Computed values

alpha-quartz silica / rigid-ion Morse (force field) / cell volume per atom: 12.7 Å^3/atom [observed: volume = 12.56 Å³/atom (298 K, diffraction)]
Hf3Ge2 (hafnium germanide) (P4/mbm), V_Hf⁰ (4-fold site), 30-atom supercell, Ge-rich conditions / PBEsol / formation energy: 1.86 eV
Sc2TaNbO8 (C222) / r2SCAN / density: 5.145 g/cm^3 / avg. NN distance rNN: 1.992 Å / lattice parameter along the a axis: 5.566 Å / length of lattice vector b: 10.25 Å / length of lattice vector c: 5.565 Å / mean separation ⟨d⟩ between tantalum and its 6 closest neighbors: 1.987 Å
GeSi3C4 (Cm), (010) surface, 4.3 Å film / PBE / IP: 4.71 eV
wurtzite magnesium selenide (P63mc) / PBEsol / E_form: -1.22 eV atom⁻¹ [observed: MgSe (phase not stated): formation enthalpy = -272.9 kJ/mol]
ω-tungsten diboride, V_B⁰ (site 2 of 3), supercell size: 48 atoms / r2SCAN / mean density of states in a window of roughly ±0.4 eV centred on EF: 0.267 states/eV per atom
Mg2Ni3Ga (R-3m), neutral Ga-on-Ni antisite, 24-atom cell / vdW-DF-cx / mean density of states in a window of roughly ±0.4 eV centred on EF: 0.487 states/eV per atom
iridium monosilicide (P213), Fe_Ir, 1 in every 16 substituted / TPSS (remark: doubtful: it includes the strain energy of another functional's geometry) / ΔE_sub: 0.63 eV
Zn4Te2SeS (P-42m) / Stillinger-Weber (force field) / cell volume per atom: 24.9 Å^3/atom
cubic strontium titanate, Ti_Sr⁰, supercell size: 40 atoms / r2SCAN / theoretical width of the largest electronic gap close to EF: 1.912 eV / theoretical E_gap (HOMO-LUMO): 0.151 eV [observed: undoped SrTiO3 (Pm-3m): band gap = 3.2 eV (bulk)]
Hf3ZrTi2N6 (hafnium zirconium titanium nitride) (P-1), V_N⁰ (next to 3 Hf, 1 Ti and 2 Zr), supercell size: 24 atoms / r2SCAN / average outward movement of the atoms coordinating the defect site: 0.026 Å / maximum displacement of a host atom from its unrelaxed position: 0.082 Å
TaSnS4 (tantalum tin sulfide) (P2/m), 2D sheet, 1-layer slab / LDA / mean density of states in a window of roughly ±0.2 eV centred on EF: 0.415 states/eV per atom
BaZrAl4Si2Ge2 (P2/m) / MACE-MPA-0 (machine-learned potential) / VRH shear modulus G: 30.66 GPa / Hill-averaged Young's modulus: 80.02 GPa / highest zone-center phonon frequency of the computed cell: 379.2 1/cm / excess enthalpy over a mechanical mixture of P2/m BaZrAl4Ge4 and P2/m BaZrAl4Si4: 13.25 meV per atom / ν (Hill average): 0.305 / speed of sound (longitudinal, polycrystalline): 5.123 km s⁻¹
CdHgSeTe (R3m) / PBE / lattice parameter along the a axis: 4.552 Å / length of lattice vector c: 22.29 Å
CdCl2, Sb substituting for Cd in a sheet, 8.33% Sb / r2SCAN / M_tot per cell: 1 μ_B / largest on-site spin moment: 0.378 μ_B
SiSn (Ama2), (100) surface, 8.4 Å film, hydrogen-capped / r2SCAN+rVV10 / CBM depth below vacuum: 3.53 eV
W2SeTe3 (P3m1), As_Te (site 1 of 3), 8.33% As substitution / PBE (remark: doubtful: the moment doesn't fit the electron count, so bands are partly filled on this k-mesh) / M_tot per cell: 0.524 μ_B / largest on-site spin moment: 0.072 μ_B
HfTi3N4 (hafnium titanium nitride) (Cmmm) / r2SCAN / lattice parameter along the a axis: 6.100 Å / length of lattice vector b: 8.631 Å / length of lattice vector c: 3.060 Å
Si3CGe2 (P3m1) / SevenNet-0 (machine-learned potential) / E_form: 0.26 eV atom⁻¹
MgCdSn2O6 (magnesium cadmium tin oxide) (R3) / r2SCAN+rVV10 / theoretical electronic band gap: 2.35 eV
β-strontium disilicide, (110) surface, 10.9 Å thick layer / r2SCAN / workfunction: 3.34 eV
tetragonal cesium superoxide (I4/mmm) / PBEsol / E_form: -0.88 eV atom⁻¹ [observed: formation enthalpy = -141.46 kcal/mol for Cs2O4]
Ti4VN5 (Immm) / PET-MAD-S 1.6 (machine-learned potential) (remark: without LO-TO splitting) / highest phonon wavenumber at q = 0 (without LO–TO splitting): 559 1/cm
titanium aluminide, film, in (110) orientation,, ~8 Å thick ({100} of the parent cubic lattice), outermost Al replaced by Pt / PBE / mean density of states in a window of roughly ±0.2 eV centred on EF: 1.127 states/eV per atom / near-EF spin polarization: -3.16 % / largest on-site spin moment: 0.696 μ_B